MgB₁₀H₈ (C2/c) by r²SCAN -> formation energy -0.17 eV/atom
ScSbF₆ (Pc) by r2SCAN+rVV10 -> density 4.35 g/cm³, energy above competing phases 74 meV/atom, cohesive energy 4.86 eV/atom
Mn₅TaW₂O₁₂ (P1) by r2SCAN+U -> volume 11.2 Å³/atom
CuMgO2 (C2/m) by r²SCAN -> density 5.10 g/cm³, energy above competing phases 50 meV/atom, cohesive energy 4.64 eV/atom
MgPd₅P₄ (Pmm2) by r2SCAN+rVV10 -> formation energy -0.42 eV/atom
BaSrAlTaO₆ (211) surface (F-43m) by r²SCAN -> surface energy 1.49 J/m2
YCu3Sb3 (P4/nmm) by r2SCAN+rVV10 -> density 7.19 g/cm³, energy above competing phases 236 meV/atom, cohesive energy 3.76 eV/atom, states at Fermi level 0.37 per eV per atom
HgZnS₂ (I-42d) by r2SCAN+rVV10 -> bulk modulus 71 GPa
rhombohedral BiAlO₃ by HSE06 -> calculated band gap 3.96 eV
rubidium ferrite (P2₁/c) by derived from the RPA on the spins' coupling (on r2SCAN+U's orbitals) -> lead of the best antiparallel order over parallel spins by the RPA 326 meV per magnetic atom
SrHgHf₂O₆ (Cmcm) by r²SCAN -> shear modulus 95 GPa, Young's modulus 243 GPa
ZrTa₂O₇ (P2₁/c) by r²SCAN -> volume 12.0 Å³/atom
TiCr₃B₈ (R3m), spin-restricted by r²SCAN -> formation energy -0.49 eV/atom
MnCo2Ir (P4/mmm) by r²SCAN -> magnetic moment 1.49 μB/atom
Zn2GaMoO5 (R3m), start: HSE06 by G₀W₀@HSE06 -> band gap by G0W0 from HSE06 2.16 eV, least direct gap within one spin by G0W0 from HSE06 2.36 eV, splitting of the conduction edge between the spins by G0W0 from HSE06 0.00 eV, splitting of the valence edge between the spins by G0W0 from HSE06 0.00 eV
MnCo₂Cu₂Be₂Ga (P4/mmm) by r²SCAN -> density 7.42 g/cm³, energy above competing phases 95 meV/atom, cohesive energy 3.97 eV/atom, states at Fermi level 0.41 per eV per atom
ruthenium monosulfide (P4/nmm) by the learned potential PET-MAD, at its own relaxed structure and not DFT's -> volume in a learned potential, at its own relaxed structure 18.95 Å³ per atom, formation energy in a learned potential, at its own relaxed structures -0.398 eV per atom, energy above rivals in a learned potential, at its own relaxed structures 117 meV per atom
Ag₂Th₂N₂TeSe (10-14) surface (R3m) by r²SCAN -> surface energy 0.48 J/m2
B19 WIr by r²SCAN -> shear modulus 197 GPa, Young's modulus 499 GPa
Zr₆AlGe (P4₂) by r²SCAN (remark: the magnetic order is undecided) -> largest atomic moment 0.18 μB, magnetisation 0.00 T, size of the spin polarisation at Fermi level 0.00 %, lead of parallel spins over the best other order -1 meV per magnetic atom
InV₅O₁₂ (C2/c) by r2SCAN+U -> lead of the best altermagnetic order over the best other -0.1 meV per magnetic atom
α-V2O5 (Pmmn) by r2SCAN+U+rVV10 -> calculated least direct gap 2.47 eV [experimental value: smallest direct gap = 2.3 eV (powder, diffuse reflectance)]
MgCoO₃ (Fddd) by r2SCAN+U -> magnetic moment 0.00 μB/atom
GaGeBi₂ (P6₃/mmc) by r2SCAN+rVV10 -> formation energy 0.20 eV/atom
V₃In₂Sn₅ (C2/m) by r²SCAN -> largest atomic moment 2.13 μB, magnetisation 0.00 T, size of the spin polarisation at Fermi level 0.00 %, lead of parallel spins over the best other order -218 meV per magnetic atom
Ba₆Tc₅O₁₈ (R-3m) by PBEsol -> volume 13.1 Å³/atom
BaClF₅ (I4/mcm) by diffusion Monte Carlo on cohesion (with LDA's fixed nodes) -> cohesive energy by diffusion Monte Carlo 2.90 eV per atom
ScC₃Bi₄ (R-3m) by r2SCAN+rVV10 -> density 8.45 g/cm³, energy above competing phases 162 meV/atom, cohesive energy 4.75 eV/atom, states at Fermi level 0.41 per eV per atom
Ni4PtCu (Amm2) by r²SCAN -> shear modulus 89 GPa, Young's modulus 234 GPa
Fe₂Pd₃CuAl₆ (P4/mmm), double counting: fixed, bands: pbesol, kelvin: 600 by PBEsol+DMFT at 600 K with a fixed double counting, paramagnetic -> paramagnet's gap by DMFT 0.0 eV, mass enhancement by DMFT 2.20, electronic heat capacity coefficient γ by DMFT, per formula unit 38.0 mJ/(mol K²), paramagnet's largest lasting local moment along one axis by DMFT 0.93 μB, largest instantaneous local moment along one axis by DMFT 1.83 μB
GaSiAsO₅ (C2/c) by r2SCAN+rVV10 -> formation energy -2.17 eV/atom
TiGeRuO6 (Pc) by r²SCAN -> largest atomic moment 1.00 μB, lead of parallel spins over the best other order -177 meV per magnetic atom